Task: estimate the DFT-PBE result for CaPd2P2 (space group I4/mmm).
Answer: DOS near EF (about ±0.2 eV) 0.359 states/eV per atom

Q: What does optB86b-vdW give for SiGeSeS3 (space group P1) (remark: doubtful)?
A: The orientationally averaged effective hole mass (harmonic average) is 1.202 mₑ.

Task: estimate the DFT-PBEsol result for trigonal Ga3AlN3Sb (space group P3m1).
Answer: formation enthalpy -0.37 eV/atom

Task: estimate the DFT-PBEsol result for tetragonal BaCaTiNbO6 (space group P4mm).
Answer: density of states at the Fermi energy 0.212 states/eV per atom

In the lab, SiC (3C, F-43m) shows a formation enthalpy of -62.7 kJ/mol, or -0.325 eV/atom (298 K).
Q: What does PW91 give for hexagonal carborundum (space group P-6m2)?
A: The formation enthalpy is 1.09 eV/atom.

Measurements on unstrained TiO2 (I41/amd) find a band gap of 3.17 eV (powder, 295 K, diffuse reflectance).
Task: estimate the DFT (LDA) result for anatase (titanium(IV) oxide) (+2% uniaxial strain along [001], other dimensions held).
Answer: calculated E_gap 2.10 eV

Q: What does revPBE give for tetragonal LaYAu2Bi4 (space group P4mm) (+2% uniaxial strain along [100], other dimensions held)?
A: The DOS near EF (about ±0.2 eV) is 0.406 states/eV per atom.

Task: estimate the DFT-PBEsol result for PtCoO2 delafossite (-4.5% uniaxial strain along [11-20]) (remark: doubtful).
Answer: strain energy per atom 20.67 meV atom⁻¹

Task: estimate the PET-OMat-S (machine-learned potential) result for trigonal YbMg2Sb2 (space group P-3m1) (+1.5% biaxial strain in the (0001) plane) (remark: doubtful: it relaxed to a cell whose proportions differ from the given one's by over 8%).
Answer: strain energy per atom 3.488 meV atom⁻¹ and direction-averaged in-plane stress σip (positive for tension) 1.348 GPa

Q: What does PW91 give for monoclinic ordered Mg0.5Zn0.5O (space group C2/m) (remark: doubtful: it includes the strain energy of another functional's geometry)?
A: The formation enthalpy is -2.05 eV/atom.

Q: What does DFT-r2SCAN give for hexagonal Mg5Co9As7 (space group P-6) (remark: doubtful: it includes the strain energy of another functional's geometry)?
A: The formation enthalpy is -0.27 eV/atom.

Q: What does DFT (LDA) give for orthorhombic Fe2CoNi (space group Pmm2)?
A: The net magnetic moment μ is 1.81 Bohr magnetons per atom.

Q: What does DFT-PBEsol give for hexagonal Sc2In (space group P63/mmc) (-1.2% biaxial strain in the (10-10) plane)?
A: The DOS near EF (about ±0.2 eV) is 1.391 states/eV per atom, the strain energy per atom is 2.725 meV atom⁻¹ and the direction-averaged in-plane stress σip (positive for tension) is -1.674 GPa.

Task: estimate the r2SCAN+D3(BJ) result for monoclinic ordered Sb2S1.5Te1.5 (space group C2/m).
Answer: minimum distance from Te to its nearest neighbors 2.955 angstrom and maximum distance from Te to its first-shell neighbors 3.094 angstrom

Task: estimate the DFT-PBEsol result for WCoSi (space group Pnma).
Answer: V/N 12.3 A^3/atom

Q: What does RPBE give for tetragonal ordered CdS0.5Se0.5 (space group P-4m2)?
A: The incompressibility is 49 GPa.